Calculated properties

Compound & Symmetry & Method & Computed band gap [eV] & observed \\
\hline
Li$_2$CO$_3$ (dilithium carbonate) & P6$_1$, #169 & PBE0 & 8.14 & Li2CO3 (C2/c): optical gap 7.5 eV (roughly, between 7.1 and 7.6 eV by the onset's assumed shape, at 295 K, by reflection electron energy loss spectroscopy) \\
CsYbBr3 & Pm-3m & HSE06 hybrid DFT & 2.96 & - \\
CuMnF4 & C2/m & HSE06 hybrid DFT & 3.10 & - \\
Na$_2$PbI$_4$ & I4/mmm, #139 & DD-r2SCANH with spin-orbit coupling & 2.17 & - \\
ZnSc2S4 & Fd-3m & HSE06 hybrid DFT & 1.53 & band gap 2.1 eV (powder, 300 K, optical) \\
LaBiO$_2$Te & Pnma, #62 & r2SCAN+rVV10 & 1.47 & - \\
LiNbO3-type FeScO$_3$ & - & r2SCAN meta-GGA & 2.07 & - \\
Sc2Nb2C3S & P63/mmc & r2SCAN meta-GGA & 0.00 & - \\
GeAs$_4$Te$_7$ & P$\bar{3}$m1, #164 & HSE06 hybrid DFT & 0.41 & - \\
Na$_2$RaSb$_2$ & I4/mmm, #139 & HSE06 hybrid DFT & 0.20 & - \\
Na$_3$Li$_2$AlSi$_2$O$_8$ & Cmce, #64 & HSE06 hybrid DFT & 5.97 & - \\
Hg3Te2Se & C2 & HSE06 hybrid DFT & 1.05 & - \\